First-principles data

## InAl₅As₅Sb (Cm)
HSE06 results
cell length a: 13.67 angstrom
length of lattice vector b: 4.117 angstrom
unit cell dimension c: 11.66 angstrom
mass per unit volume: 4.175 g/cc
average nearest-neighbor distance: 2.484 angstrom
angle between the a and c axes of the conventional cell: 115.3 °

## C₂₆H₁₂Cl₄GaS₁₄ (P2₁/m)
r²SCAN+D3(BJ) results
cell length a: 6.987 angstrom
length of lattice vector b: 34.35 angstrom
unit cell dimension c: 7.572 angstrom
mass per unit volume: 1.877 g/cc
average nearest-neighbor distance: 1.411 angstrom
angle between the a and c axes of the conventional cell: 106.5 °
observed: a = 7.063, b = 34.578, c = 7.607 Å (single crystal, 296.1 K, single-crystal X-ray diffraction, on the paper's own axes)

## Cd3Hg2Se5 (R3m)
r2SCAN results
cell length a: 4.358 angstrom
unit cell dimension c: 53.29 angstrom
mass per unit volume: 6.441 g/cc
average nearest-neighbor distance: 2.665 angstrom

## D019 Mn₃Sn
r2SCAN results
cell length a: 5.754 angstrom
unit cell dimension c: 4.602 angstrom
mass per unit volume: 7.135 g/cc
average nearest-neighbor distance: 2.828 angstrom
minimum nearest-neighbour distance for Sn: 2.858 angstrom
observed: a = 5.676, c = 4.531 Å (Powder XRD of crushed crystals)

## V₆C₃N (R3)
r2SCAN results
cell length a: 5.031 angstrom
unit cell dimension c: 13.81 angstrom
mass per unit volume: 5.854 g/cc
average nearest-neighbor distance: 1.981 angstrom

## Zr₂Ti₂BiSb (I4mm)
PBEsol results
cell length a: 3.968 angstrom
unit cell dimension c: 15.66 angstrom
mass per unit volume: 8.199 g/cc
average nearest-neighbor distance: 2.854 angstrom

## La₂Zn₅Al₃ (P-4m2)
r2SCAN results
cell length a: 4.343 angstrom
unit cell dimension c: 10.56 angstrom
mass per unit volume: 5.718 g/cc
average nearest-neighbor distance: 2.691 angstrom
d_min(La–first shell): 3.300 angstrom
longest La bond length in the first coordination shell: 3.469 angstrom

## Sc₃Mn₂IrSnGe₂ (Amm2), uniaxial strain ε = +4.5% along [010]
PBEsol results
cell length a: 4.012 angstrom
length of lattice vector b: 11.91 angstrom
unit cell dimension c: 6.535 angstrom
mass per unit volume: 7.453 g/cc
average nearest-neighbor distance: 2.632 angstrom
d_min(Ir–first shell): 2.590 angstrom